{"compound": "Sc2GeSe", "space_group": "R-3m", "system": "+3.38% shear deformation between [0001] and [1-100]", "method": "DFT-PBEsol", "mean density of states in a window of roughly ±0.2 eV centred on EF [states/eV per atom]": 0.245, "Fermi-surface average of vF [10⁵ m/s]": 5.112, "E_strain [meV/atom]": 5.027, "shear component of the stress tensor [GPa]": 2.396}
{"compound": "Sn7Ge3PbSi", "space_group": "P3m1", "method": "r2SCAN+SOC", "volume per atom [A^3/atom]": 31.1}
{"compound": "MnSiO3", "space_group": "R-3", "system": "+1.6% biaxial strain in the (0001) plane", "method": "DFT (r2SCAN)", "magnetic moment [μB/atom]": 0.00}
{"compound": "ScLuO2", "space_group": "R-3m", "method": "DFT-PBEsol", "heat of formation [eV/atom]": -2.96}
{"compound": "ordered CsSbS0.5Se1.5", "space_group": "P1", "method": "DFT-PBEsol", "average electron effective mass [m₀]": 0.62}
{"compound": "Sr2AgGa", "space_group": "Amm2", "method": "mBEEF", "volume per atom [A^3/atom]": 32.3}
{"compound": "GaAlS5", "space_group": "I-4", "method": "DFT (r2SCAN)", "ρ [g/cm³]": 2.876, "mean nearest-neighbor separation [Å]": 2.305, "unit-cell edge length a [Å]": 6.943, "lattice parameter c [Å]": 6.156, "mean first-shell distance at the S site [Å]": 2.336}
{"compound": "Fe2RuIn3", "space_group": "P4/mmm", "method": "hybrid DFT (HSE06)", "remark": "doubtful", "heat of formation [eV/atom]": 0.11}
{"compound": "InZnLu2", "space_group": "P4/mmm", "method": "DFT-PBEsol", "volume per atom [A^3/atom]": 22.0}
{"compound": "Li4NF", "space_group": "R-3m", "method": "DD-RSH-CAM", "theoretical E_gap [eV]": 2.79}
{"compound": "ZrBaN2", "space_group": "P4/nmm", "method": "optB88-vdW", "theoretical E_gap [eV]": 1.10, "lab value": "band gap 1.97 eV (polycrystal, optical absorption edge)"}
{"compound": "In2CaO4", "space_group": "Fd-3m", "method": "DFT (LDA)", "G_VRH [GPa]": 39.08, "modulus of elasticity (Hill average) [GPa]": 107.3, "elastic constant C11 [GPa]": 168.3, "elastic constant C12 [GPa]": 125.9, "elastic constant C44 [GPa]": 58.85}
{"compound": "ordered Cd0.6Zn0.4Se0.6S0.2Te0.2", "space_group": "Cm", "system": "-1% uniaxial deformation along [010]", "method": "Stillinger-Weber (force field)", "E_strain [meV/atom]": 0.713, "axial stress under uniaxial loading (tensile positive) [GPa]": -0.869}
{"compound": "Nb2Sc5O12", "space_group": "C2/m", "method": "MACE-MPA-0 (machine-learned potential)", "minimum optical phonon frequency ω_min at the Γ point (imaginary modes negative) [cm-1]": 101.2}
{"compound": "ordered GaP0.6Sb0.4", "space_group": "R3m", "method": "DFT-PBEsol", "bulk modulus B [GPa]": 66}
{"compound": "CuSrBaO2Se", "space_group": "I4/mmm", "system": "(001) plane strained biaxially by +0.5%", "method": "DFT (r2SCAN)", "mean density of states in a window of roughly ±0.4 eV centred on EF [states/eV per atom]": 0.333, "E_strain [meV/atom]": 0.654, "average in-plane normal stress (+ tensile, − compressive) [GPa]": 1.002}